Computed values

formula & space group & system & functional & result & measured \\
\hline
Pd & Fm-3m & -0.75% biaxial strain in the (111) plane & DFT-HSE06 & DOS within ~0.2 eV of E$_{F}$ 1.478 states/eV per atom; mean carrier speed at the Fermi energy 3.800 10⁵ m/s & - \\
Al4 Sc1 Ti2 & I4/mmm, tetragonal & - & r2SCAN+rVV10 & DOS within ~0.2 eV of E$_{F}$ 0.838 states/eV per atom & - \\
Al1 In2 P2 Se2 & C2/m, monoclinic & - & DFT (LDA) & DOS within ~0.2 eV of E$_{F}$ 0.429 states/eV per atom & - \\
Co1 Zn1 Zr1 & Cmcm, orthorhombic & ε_[001] = -1.6%, uniaxial & DFT-PBEsol & DOS within ~0.2 eV of E$_{F}$ 0.592 states/eV per atom; strain energy per atom 1.909 meV atom⁻¹; uniaxial stress (tension positive) -2.612 GPa & - \\
Ir3Zn & Cmmm & - & DFT-HSE06 & DOS within ~0.2 eV of E$_{F}$ 0.620 states/eV per atom; mean carrier speed at the Fermi energy 5.725 10⁵ m/s; Hill-averaged shear modulus G$_{H}$ 138.5 GPa; E$_{VRH}$ 361.2 GPa; VRH Poisson's ratio 0.304; polycrystalline longitudinal sound velocity 5.072 km s⁻¹ & - \\
SrRhF6 & R-3 & - & DFT-PBEsol & DOS within ~0.2 eV of E$_{F}$ 0.959 states/eV per atom; spin polarisation in the vicinity of the Fermi level -98.85 %; largest local spin magnetic moment μ$_{spin}$ 0.592 Bohr magnetons & - \\
Cd4 Sn1 Te5 & I4/mmm, tetragonal & - & DFT (LDA) & DOS within ~0.2 eV of E$_{F}$ 0.327 states/eV per atom & - \\
C49 ZrSi$_{2}$ & - & (001)-plane biaxial strain: -2% & DFT-HSE06 & DOS within ~0.2 eV of E$_{F}$ 0.175 states/eV per atom; strain energy per atom 11.26 meV atom⁻¹; ⟨σ$_{∥}$⟩ (tension positive) -5.666 GPa & - \\
Ga1 Hf4 N2 Zn1 & P-6m2, hexagonal & - & LDA (VWN) & DOS within ~0.2 eV of E$_{F}$ 0.307 states/eV per atom & - \\
Co1 Mo1 & P4/mmm, tetragonal & (001)-plane biaxial strain: +2% & DFT (LDA) & DOS within ~0.2 eV of E$_{F}$ 0.751 states/eV per atom; mean carrier speed at the Fermi energy 4.565 10⁵ m/s; strain energy per atom 14.99 meV atom⁻¹; ⟨σ$_{∥}$⟩ (tension positive) 9.495 GPa & - \\
Hf1 Zn4 Zr3 & Im-3m, cubic & - & DFT-PBEsol & DOS within ~0.2 eV of E$_{F}$ 0.260 states/eV per atom; Hill-averaged shear modulus G$_{H}$ 51.13 GPa; E$_{VRH}$ 134.4 GPa; VRH Poisson's ratio 0.315; polycrystalline longitudinal sound velocity 4.753 km s⁻¹; aggregate shear-wave velocity V$_{S}$ 2.472 km s⁻¹ & - \\
B27-TiB & - & - & DFT-HSE06 & DOS within ~0.2 eV of E$_{F}$ 0.336 states/eV per atom & - \\
Au2 In1 Sb2 Sn1 & R3m, rhombohedral & - & DFT-HSE06 & DOS within ~0.2 eV of E$_{F}$ 0.358 states/eV per atom & - \\
C3 Nb1 Ti1 W1 & Cm, monoclinic & - & optB88-vdW & DOS within ~0.2 eV of E$_{F}$ 0.638 states/eV per atom & - \\
Ag1 Ga2 Mo1 & P4/mmm, tetragonal & - & SCAN & DOS within ~0.2 eV of E$_{F}$ 0.468 states/eV per atom & - \\
O1 Zr3 & P6$_{3}$22, hexagonal & - & optB86b-vdW & DOS within ~0.2 eV of E$_{F}$ 0.722 states/eV per atom & - \\
WN & P-62m & - & HISS & DOS within ~0.2 eV of E$_{F}$ 0.600 states/eV per atom & - \\
Ga1 Sb1 Si1 & P-3m1, trigonal & - & DFT-PBEsol & DOS within ~0.2 eV of E$_{F}$ 0.082 states/eV per atom; Hill-averaged shear modulus G$_{H}$ 35.02 GPa; E$_{VRH}$ 87.99 GPa; C$_{11}$ 105.7 GPa; C$_{12}$ 38.65 GPa; C$_{13}$ 30.25 GPa & - \\
Al1 Ga1 Nb1 Ti1 & Pmmm, orthorhombic & +2% biaxial strain parallel to (100), zero out-of-plane strain & DFT-PBEsol & DOS within ~0.2 eV of E$_{F}$ 0.563 states/eV per atom; mean carrier speed at the Fermi energy 4.795 10⁵ m/s; strain energy per atom 11.32 meV atom⁻¹; ⟨σ$_{∥}$⟩ (tension positive) 5.524 GPa & - \\
As2 Ca1 Cu2 & P-3m1, trigonal & at the lattice parameters of CaMn$_{2}$As$_{2}$ & rev-vdW-DF2 & DOS within ~0.2 eV of E$_{F}$ 0.833 states/eV per atom & - \\
Ga1 Lu3 Zn2 & P4/mmm, tetragonal & - & DFT-r2SCAN & DOS within ~0.2 eV of E$_{F}$ 0.624 states/eV per atom; isotropically averaged Drude plasma energy 4.310 eV; ω$_{p}$ (basal plane) 4.381 eV; intraband plasma energy for polarisation parallel to the c axis 4.164 eV; mean ρ$_{0}$ × λ over crystal directions 13.96 10⁻¹⁶ Ω m²; ab-plane ρ × λ 13.29 10⁻¹⁶ Ω m² & - \\
MgRhCu2 & P4/mmm & - & DFT-r2SCAN & DOS within ~0.2 eV of E$_{F}$ 0.514 states/eV per atom; mean carrier speed at the Fermi energy 4.727 10⁵ m/s; isotropically averaged Drude plasma energy 5.590 eV; ω$_{p}$ (basal plane) 5.690 eV; intraband plasma energy for polarisation parallel to the c axis 5.385 eV; mean ρ$_{0}$ × λ over crystal directions 9.336 10⁻¹⁶ Ω m² & - \\
Al3 Co1 Ti2 & R-3m, rhombohedral & - & DFT (LDA) & DOS within ~0.2 eV of E$_{F}$ 1.078 states/eV per atom & - \\
BaSi2 & P6/mmm & -1% uniaxial strain along [11-20] & DFT (LDA) & DOS within ~0.2 eV of E$_{F}$ 0.561 states/eV per atom; mean carrier speed at the Fermi energy 5.465 10⁵ m/s; strain energy per atom 0.153 meV atom⁻¹; uniaxial stress (tension positive) -0.364 GPa & - \\
Ta2AlC & R3m & - & DFT-PBEsol & DOS within ~0.2 eV of E$_{F}$ 0.335 states/eV per atom; mean carrier speed at the Fermi energy 5.636 10⁵ m/s; Hill-averaged shear modulus G$_{H}$ 130.5 GPa; E$_{VRH}$ 323.4 GPa; C$_{11}$ 372.0 GPa; C$_{12}$ 121.5 GPa & Ta2AlC (P63/mmc): shear modulus = 121 GPa (polycrystal, experiment), Young's modulus = 292 GPa (polycrystal, experiment) \\
As2 Cu3 Mo1 & P-4m2, tetragonal & - & DFT-HSE06 & DOS within ~0.2 eV of E$_{F}$ 0.200 states/eV per atom; Hill-averaged shear modulus G$_{H}$ 39.37 GPa; E$_{VRH}$ 107.2 GPa; C$_{11}$ 176.8 GPa; C$_{12}$ 89.68 GPa; C$_{13}$ 98.46 GPa & - \\
Pd3Au & I4/mmm & - & DFT (LDA) & DOS within ~0.2 eV of E$_{F}$ 1.557 states/eV per atom; mean carrier speed at the Fermi energy 2.501 10⁵ m/s & - \\
Au4 Sn1 Y1 & P6/mmm, hexagonal & - & optB88-vdW & DOS within ~0.2 eV of E$_{F}$ 0.442 states/eV per atom & - \\
TlCoCl3 & P63/mmc & -1.6% biaxial strain in the (10-10) plane & LDA+U & DOS within ~0.2 eV of E$_{F}$ 0.461 states/eV per atom; spin polarisation in the vicinity of the Fermi level -99.99 %; largest local spin magnetic moment μ$_{spin}$ 2.522 Bohr magnetons & - \\
VPtS3Te & P3m1 & on the lattice of SnPtS3Te & DFT-HSE06 & DOS within ~0.2 eV of E$_{F}$ 0.194 states/eV per atom; spin polarisation in the vicinity of the Fermi level 56.26 %; largest local spin magnetic moment μ$_{spin}$ 1.717 Bohr magnetons & - \\
MgIr3 & Imm2 & -0.75% biaxial strain in the (001) plane & DFT-PBEsol & DOS within ~0.2 eV of E$_{F}$ 0.462 states/eV per atom; mean carrier speed at the Fermi energy 5.596 10⁵ m/s; strain energy per atom 2.592 meV atom⁻¹; ⟨σ$_{∥}$⟩ (tension positive) -4.019 GPa & - \\
B3 In1 P2 Sb2 & P-4m2, tetragonal & - & DFT-PBEsol & DOS within ~0.2 eV of E$_{F}$ 0.069 states/eV per atom; Hill-averaged shear modulus G$_{H}$ 65.69 GPa; E$_{VRH}$ 161.9 GPa; C$_{11}$ 184.7 GPa; C$_{12}$ 44.04 GPa; C$_{13}$ 65.47 GPa & - \\